Relaxed structures from a DFT study of Ge on Cd's site in CdTe (F-43m)

They can include metastable forms and reference structures, such as a clean host or a free molecule. Learned potentials proposed many of the starting structures, and made any amorphous part.

A periodic cell (Cd26GeTe27, charge +2), relaxed in DD-RSH-CAM:
54
Lattice="9.7754 0 -9.7754 0 9.7754 -9.7754 9.7754 9.7754 0" pbc="T T T"
Te 11.293 11.292 -18.029
Te 18.034 18.027 -18.034
Te 14.672 14.666 -17.92
Te 14.666 11.406 -14.661
Te 11.408 14.666 -14.655
Te 17.92 14.664 -14.669
Te 14.664 17.919 -14.664
Te 11.401 8.15 -14.639
Te 8.158 11.39 -14.64
Cd 6.522 6.531 -13.028
Cd 9.777 9.777 -12.996
Cd 13.025 13.032 -13.019
Te 11.394 4.903 -11.393
Te 8.14 8.139 -11.408
Te 14.64 8.149 -11.401
Te 4.907 11.391 -11.387
Te 11.404 11.402 -11.404
Te 8.152 14.633 -11.398
Te 14.655 14.666 -11.405
Te 18.032 11.288 -11.297
Te 11.294 18.03 -11.293
Cd 9.775 6.561 -9.775
Ge 0.001 9.774 -9.774
Cd 6.552 9.778 -9.771
Cd 12.998 9.777 -9.776
Cd 9.775 13.008 -9.773
Cd 6.488 3.292 -9.706
Cd 3.278 6.504 -9.698
Te 8.155 4.903 -8.159
Te 14.641 11.388 -8.162
Te 11.396 14.634 -8.153
Te 11.407 8.138 -8.143
Te 4.908 8.152 -8.148
Te 8.146 11.4 -8.144
Cd 6.491 0.081 -6.49
Cd 3.267 3.264 -6.512
Cd 9.701 3.298 -6.481
Cd 0.076 6.502 -6.494
Cd 6.508 6.507 -6.508
Cd 13.031 6.533 -6.522
Cd 3.281 9.714 -6.491
Cd 9.772 9.774 -6.548
Cd 6.531 13.032 -6.527
Te 4.887 4.873 -4.889
Te 8.15 8.145 -4.908
Te 11.39 11.389 -4.913
Cd 3.29 0.084 -3.288
Cd 0.075 3.293 -3.289
Cd 6.509 3.264 -3.262
Cd 3.269 6.506 -3.266
Cd 9.707 6.503 -3.272
Cd 6.497 9.709 -3.278
Cd 3.288 3.295 -0.066
Cd 6.501 6.504 -0.073

A periodic cell (Cd26GeTe27, charge +1, net moment 1 μB), relaxed in DD-RSH-CAM:
54
Lattice="9.7754 0 -9.7754 0 9.7754 -9.7754 9.7754 9.7754 0" pbc="T T T"
Te 11.302 11.324 -18.005
Te 14.637 14.615 -17.917
Te 17.915 17.954 -17.909
Cd 9.775 6.496 -16.256
Te 11.38 8.142 -14.65
Te 14.649 11.355 -14.658
Te 11.392 14.62 -14.671
Te 14.654 17.872 -14.66
Te 8.129 11.399 -14.636
Te 17.908 14.62 -14.647
Cd 6.523 6.503 -13.014
Cd 13.039 6.54 -13.027
Cd 9.764 9.781 -13.008
Cd 13.028 13.009 -13.033
Te 11.397 4.9 -11.399
Te 8.134 8.136 -11.4
Te 14.658 8.146 -11.376
Te 4.902 11.401 -11.406
Te 11.393 11.397 -11.394
Te 14.663 14.625 -11.403
Te 8.156 14.678 -11.38
Te 11.408 17.959 -11.391
Te 17.993 11.347 -11.316
Cd 3.284 6.5 -9.754
Cd 9.77 6.539 -9.768
Cd 16.262 6.497 -9.765
Cd 6.529 9.785 -9.769
Cd 13.011 9.781 -9.761
Cd 9.772 13.03 -9.764
Ge 9.757 19.475 -9.777
Cd 6.505 3.265 -9.713
Te 4.886 8.148 -8.15
Te 8.137 4.904 -8.139
Te 11.399 8.135 -8.136
Te 8.145 11.398 -8.139
Te 14.637 11.401 -8.131
Te 11.387 14.675 -8.149
Cd 6.464 0.042 -6.464
Cd 3.251 3.3 -6.511
Cd 9.709 3.253 -6.513
Cd 6.511 6.545 -6.495
Cd 13.012 6.496 -6.523
Cd 3.228 9.739 -6.526
Cd 9.776 9.782 -6.521
Cd 6.501 13.005 -6.505
Te 4.884 4.901 -4.878
Te 8.161 8.15 -4.873
Te 11.409 11.4 -4.898
Cd 3.303 0.042 -3.297
Cd 0.047 3.26 -3.255
Cd 9.772 6.505 -3.266
Cd 6.52 3.302 -3.242
Cd 6.525 9.749 -3.232
Cd 3.243 3.248 -0.049

A periodic cell (Cd26GeTe27), relaxed in DD-RSH-CAM:
54
Lattice="9.7754 0 -9.7754 0 9.7754 -9.7754 9.7754 9.7754 0" pbc="T T T"
Cd 16.256 16.276 -19.483
Te 11.297 11.344 -18.002
Te 14.612 14.593 -17.917
Te 17.79 17.891 -17.768
Cd 12.977 9.786 -16.323
Cd 16.269 13.015 -16.275
Cd 13.015 16.266 -16.297
Cd 19.503 16.269 -16.239
Te 11.381 8.138 -14.66
Te 14.645 11.351 -14.661
Te 11.389 14.605 -14.693
Te 14.655 17.859 -14.66
Te 8.123 11.411 -14.632
Te 17.906 14.6 -14.625
Cd 6.526 6.501 -13.018
Cd 13.047 6.551 -13.031
Cd 9.77 9.782 -13.025
Cd 16.321 9.797 -12.985
Cd 13.034 13.023 -13.044
Cd 9.829 16.29 -13.041
Te 11.555 17.893 -11.511
Te 11.404 4.902 -11.406
Te 8.136 8.14 -11.402
Te 14.674 8.143 -11.376
Te 4.907 11.415 -11.409
Te 11.399 11.4 -11.4
Te 14.681 14.614 -11.41
Te 8.165 14.711 -11.37
Te 17.962 11.406 -11.325
Cd 3.304 6.502 -9.793
Cd 9.772 6.53 -9.773
Cd 6.517 9.786 -9.77
Cd 13.028 9.779 -9.771
Cd 9.776 13.042 -9.768
Ge 9.73 19.34 -9.798
Cd 6.51 3.267 -9.726
Te 11.379 14.704 -8.156
Te 8.132 4.912 -8.133
Te 11.403 8.137 -8.139
Te 4.878 8.153 -8.146
Te 8.144 11.404 -8.139
Te 14.631 11.41 -8.129
Cd 9.726 3.238 -6.536
Cd 3.237 3.317 -6.53
Cd 6.514 6.563 -6.489
Cd 9.777 9.783 -6.513
Cd 6.433 0.042 -6.434
Te 4.888 4.899 -4.881
Te 8.167 8.153 -4.858
Te 11.414 11.413 -4.903
Cd 3.332 0.041 -3.323
Cd 0.026 3.24 -3.232
Cd 6.541 3.322 -3.224
Cd 3.213 3.223 -0.024

A periodic cell (Cd26GeTe27, charge +1, net moment 1 μB), relaxed in r2SCAN+rVV10:
54
Lattice="9.7754 0 -9.7754 0 9.7754 -9.7754 9.7754 9.7754 0" pbc="T T T"
Te 11.356 11.369 -17.963
Te 17.938 17.961 -17.953
Te 14.662 14.68 -17.927
Te 11.405 8.145 -14.656
Te 8.154 11.394 -14.655
Te 14.656 11.431 -14.672
Te 11.404 14.679 -14.667
Te 17.909 14.684 -14.682
Te 14.656 17.937 -14.678
Cd 6.511 6.557 -13.045
Cd 9.776 9.782 -13.019
Cd 13.016 13.058 -13.027
Te 11.387 4.88 -11.402
Te 8.141 8.142 -11.407
Te 14.641 8.143 -11.425
Te 4.886 11.392 -11.391
Te 11.401 11.405 -11.415
Te 17.938 11.387 -11.382
Te 8.14 14.642 -11.412
Te 14.649 14.683 -11.422
Te 11.382 17.955 -11.392
Cd 6.477 3.297 -9.758
Cd 9.767 6.538 -9.778
Cd 6.528 9.782 -9.773
Cd 13.009 9.779 -9.79
Cd 9.768 13.027 -9.783
Cd 3.258 6.525 -9.74
Te 8.141 4.881 -8.157
Te 11.392 8.143 -8.156
Te 14.637 11.394 -8.171
Te 11.391 14.643 -8.16
Te 4.891 8.143 -8.144
Te 8.135 11.403 -8.149
Cd 6.502 0.059 -6.516
Cd 9.743 3.292 -6.493
Cd 0.039 6.531 -6.524
Cd 6.504 6.499 -6.52
Cd 13.031 6.553 -6.525
Cd 3.276 9.754 -6.497
Cd 9.759 9.779 -6.539
Cd 13.023 13.029 -6.518
Cd 6.526 13.061 -6.538
Te 4.875 4.862 -4.895
Te 8.126 8.14 -4.908
Te 11.373 11.391 -4.904
Cd 3.264 0.052 -3.28
Cd 0.011 3.297 -3.293
Cd 6.501 3.253 -3.264
Cd 3.25 6.498 -3.265
Cd 9.73 6.526 -3.268
Cd 6.489 9.756 -3.287
Cd 6.511 6.53 -0.051
Cd 3.273 3.29 -0.022
Ge 9.764 9.783 -0.018
